DFT results

With SevenNet-0 (machine-learned potential), we obtain for rhombohedral W<sub>6</sub>Cu<sub>7</sub> [R-3m] (+1% uniaxial strain along [1-100]) a cell volume per atom of 13 Å3/atom.
Calculations on monoclinic Ni<sub>4</sub>Co<sub>2</sub>AuIn<sub>3</sub> [Pm] with DFT-HSE06 (remark: doubtful) yield a cell volume per atom of 16 Å3/atom.
With r2SCAN+D3(BJ), we obtain for TaMo3Se8 [P-6m2] (-1.6% biaxial strain in the (0001) plane) a cell volume per atom of 20 Å3/atom.
Calculations on Na2CdBr4 [Cmmm] (-1.5% uniaxial strain along [001]) with rSCAN yield a cell volume per atom of 29 Å3/atom.
Calculations on tetragonal AlPd<sub>2</sub>Cu [P4/mmm] with DFT-PBEsol yield a cell volume per atom of 13 Å3/atom.
With DFT-r2SCAN, we obtain for AuCu4Ni2 [P-1] a cell volume per atom of 12 Å3/atom.
With DFT-r2SCAN, we obtain for B20 MnSi [P213] (remark: doubtful) a cell volume per atom of 12 Å3/atom. When MnSi (P213) is measured, the volume is 11.82 Å³/atom (diffraction).
Calculations on tetragonal manganese(II) telluride [I-4m2] with DFT-r2SCAN yield a cell volume per atom of 31 Å3/atom. In experiments on MnTe (P63/mmc), the volume is 25.70 Å³/atom (300 K, diffraction).
With DFT-PBEsol, we obtain for monoclinic tin sesquiselenide [C2/c] a cell volume per atom of 26 Å3/atom.
With DFT-r2SCAN, we obtain for trigonal Mg<sub>6</sub>Pt<sub>2</sub>Ag [P-3m1] a cell volume per atom of 18 Å3/atom.
With DFT-HSE06, we obtain for cubic Ba<sub>2</sub>SnTiO<sub>6</sub> [Fm-3m] (-1.5% uniaxial strain along [110]) a cell volume per atom of 13 Å3/atom.
Calculations on orthorhombic SrNiGa<sub>2</sub> [Cmcm] with SevenNet-l3i5 (machine-learned potential) yield a cell volume per atom of 21 Å3/atom.
Calculations on tetragonal TaCr<sub>7</sub> [I4/mmm] (at 6 GPa) with DFT-HSE06 yield a cell volume per atom of 12 Å3/atom.
With DFT-r2SCAN, we obtain for monoclinic Ti<sub>3</sub>Se<sub>5</sub> [C2/c] a cell volume per atom of 21 Å3/atom.
With DFT-HSE06, we obtain for PbZnSSe [R3m] a cell volume per atom of 28 Å3/atom.
Calculations on D022 TaPd3 [I4/mmm] (+0.8% uniaxial strain along [100]) with DFT-r2SCAN yield a cell volume per atom of 15 Å3/atom. Experiment gives unstrained TaPd3 (I4/mmm) a volume of 15.01 Å³/atom (diffraction).
Calculations on tetragonal Ca<sub>2</sub>Sr<sub>2</sub>SiGe [P-4m2] with SevenNet-0 (machine-learned potential) yield a cell volume per atom of 34 Å3/atom.
With DFT-r2SCAN, we obtain for cubic K<sub>2</sub>TaBr<sub>6</sub> [Fm-3m] (+2.4% uniaxial strain along [110]) a cell volume per atom of 32 Å3/atom.
Calculations on hexagonal Sc<sub>2</sub>BiSb [P6<sub>3</sub>/mmc] with MACE-MPA-0 (machine-learned potential) yield a cell volume per atom of 27 Å3/atom.
Calculations on orthorhombic Ni<sub>2</sub>Cu<sub>3</sub> [Immm] (-1% biaxial strain in the (100) plane) with DFT-r2SCAN (remark: doubtful) yield a cell volume per atom of 11 Å3/atom.
Calculations on tetragonal HfFe<sub>4</sub>Al<sub>8</sub> [I4/mmm] (at 5 GPa) with MACE-MPA-0 (machine-learned potential) yield a cell volume per atom of 14 Å3/atom.
With DFT-r2SCAN, we obtain for anticotunnite magnesium silicide (-1.6% uniaxial strain along [001]) a cell volume per atom of 19 Å3/atom. Measurements on unstrained Mg2Si (Fm-3m) find a volume of 21.22 Å³/atom (diffraction).
Calculations on hexagonal SrAgPb [P-62m] with DFT-HSE06 yield a cell volume per atom of 29 Å3/atom.
Calculations on orthorhombic HfNb<sub>2</sub>Pd<sub>15</sub>Si<sub>3</sub> [Cmmm] (+0.8% uniaxial strain along [010]) with PET-OMAD-S (machine-learned potential) yield a cell volume per atom of 15 Å3/atom.
Calculations on hexagonal MgAuBi [P6<sub>3</sub>/mmc] with DFT-PBEsol yield a cell volume per atom of 22 Å3/atom.
With DFT-r2SCAN, we obtain for monoclinic Cu<sub>2</sub>Sn<sub>2</sub>Te<sub>3</sub> [P2<sub>1</sub>/c] (at 4 GPa) a cell volume per atom of 24 Å3/atom.
With DFT-r2SCAN, we obtain for triclinic ordered Mg<sub>0.5</sub>Cd<sub>0.5</sub>Te [P1] (Cm order with 58% unlike pairs) a cell volume per atom of 34 Å3/atom.
With DFT-PBEsol, we obtain for rhombohedral Ba<sub>2</sub>LuBiO<sub>6</sub> [R-3] a cell volume per atom of 15 Å3/atom.
With DFT-r2SCAN, we obtain for Ta3Ir4Al [P4/mmm] a cell volume per atom of 15 Å3/atom.
With PET-OMAD-S+D3(BJ) (machine-learned potential), we obtain for GaB3N4 [Imm2] (at 4 GPa) a cell volume per atom of 9 Å3/atom.
With DFT-r2SCAN, we obtain for PtCuAl6 [P4/mmm] (at 3 GPa) a cell volume per atom of 15 Å3/atom.
With DFT-r2SCAN, we obtain for L12 Fe<sub>3</sub>Pt (spins parallel) a cell volume per atom of 13 Å3/atom. Experiment gives Fe3Pt (Pm-3m) a volume of 14.49 Å³/atom (diffraction).